First-principles data

Compound & Space group & Case & measured & Functional & Remark & Result \\
\hline
CdI2-type PdTe$_2$ & - & at 1 GPa & - & MS2 & doubtful: it includes the strain energy of another functional's geometry & enthalpy relative to the pyrite structure -53.27 meV/atom \\
Ag2 In2 Sn1 & #8 & +2% biaxial strain in the (100) plane & - & LDA & - & density of states within about 0.2 eV of the Fermi level 0.390 states/eV per atom \\
Fe & #225 & - & Fe (Im-3m): Young's modulus = 206 GPa (commercially pure); Fe (alpha, bcc, Im-3m): shear modulus = 80.26 GPa; Fe (α, Im-3m): Poisson's ratio = 0.28 (293 K) & SevenNet-l3i5 (machine-learned potential) & - & shear modulus (Hill average) 68.87 GPa; Young's modulus (Hill average) 174.2 GPa; elastic constant C11 139.8 GPa; elastic constant C12 114.8 GPa; elastic constant C44 174.4 GPa; Poisson's ratio (Hill average) 0.264 \\
Mg1 O6 Zn5 & #8 & -2.25% biaxial strain in the (001) plane & - & rigid-ion Morse (force field) & - & volume 11.5 Å³ per atom \\
ordered Ba$_{0.25}$Ca$_{0.75}$ & #225 & - & - & r2SCAN & - & shear modulus (Hill average) 7.28 GPa; Young's modulus (Hill average) 18.48 GPa; elastic constant C11 17.88 GPa; elastic constant C12 11.00 GPa; elastic constant C44 11.97 GPa; Poisson's ratio (Hill average) 0.268 \\
Nb & - & - & band gap = 0 eV (a metal, no gap) & PBEsol & - & theoretical band gap 0.00 eV \\
LiCuS2 & Pnnm & -3% biaxial strain in the (010) plane & - & PET-OMAD-S+D3(BJ) (machine-learned potential) & - & volume 14.0 Å³ per atom \\
PdHgPb4 & I422 & - & - & rSCAN & - & volume 26.2 Å³ per atom \\
PdNiIn3 & P3m1 & +0.75% uniaxial strain along [0001] & - & PBEsol & - & lattice constant a 4.430 Å; lattice constant c 5.466 Å; density 9.107 g/cm³; mean distance to the nearest neighbour 2.690 Å; shortest distance from In to its first shell of neighbours 2.640 Å; longest distance from In to its first shell of neighbours 3.306 Å \\
Zr4CBi4 & I4/mmm & - & - & RPBE & - & density of states within about 0.2 eV of the Fermi level 0.917 states/eV per atom \\
Hf2 In2 O7 & #12 & +1.5% shear strain between [010] and [100] & - & PBE & doubtful: the cell may not be fully relaxed & energy relative to the unstrained cell 0.366 meV/atom; shear stress 0.499 GPa \\
C1 Co2 Ta2 Ti2 & #119 & - & - & PBE & - & lattice constant a 8.138 Å; lattice constant c 11.44 Å \\
Ni1 Pd1 Si1 & #216 & - & - & LDA (VWN) & - & density of states within about 0.2 eV of the Fermi level 0.581 states/eV per atom; mean Fermi velocity 6.949 10⁵ m/s \\
Pd2Se3S & P21 & +2% biaxial strain in the (001) plane & - & WC & - & density of states within about 0.4 eV of the Fermi level 0.354 states/eV per atom \\
rhombohedral KNbO$_3$ & #160 & +2% biaxial strain in the (0001) plane & unstrained KNbO3 (P4mm): volume = 12.98 Å³/atom (diffraction) & LDA & - & volume 12.7 Å³ per atom \\
O4 Te1 Ti1 & #65 & - & - & PBE & without LO-TO splitting & highest zone-center phonon frequency 647 cm⁻¹ \\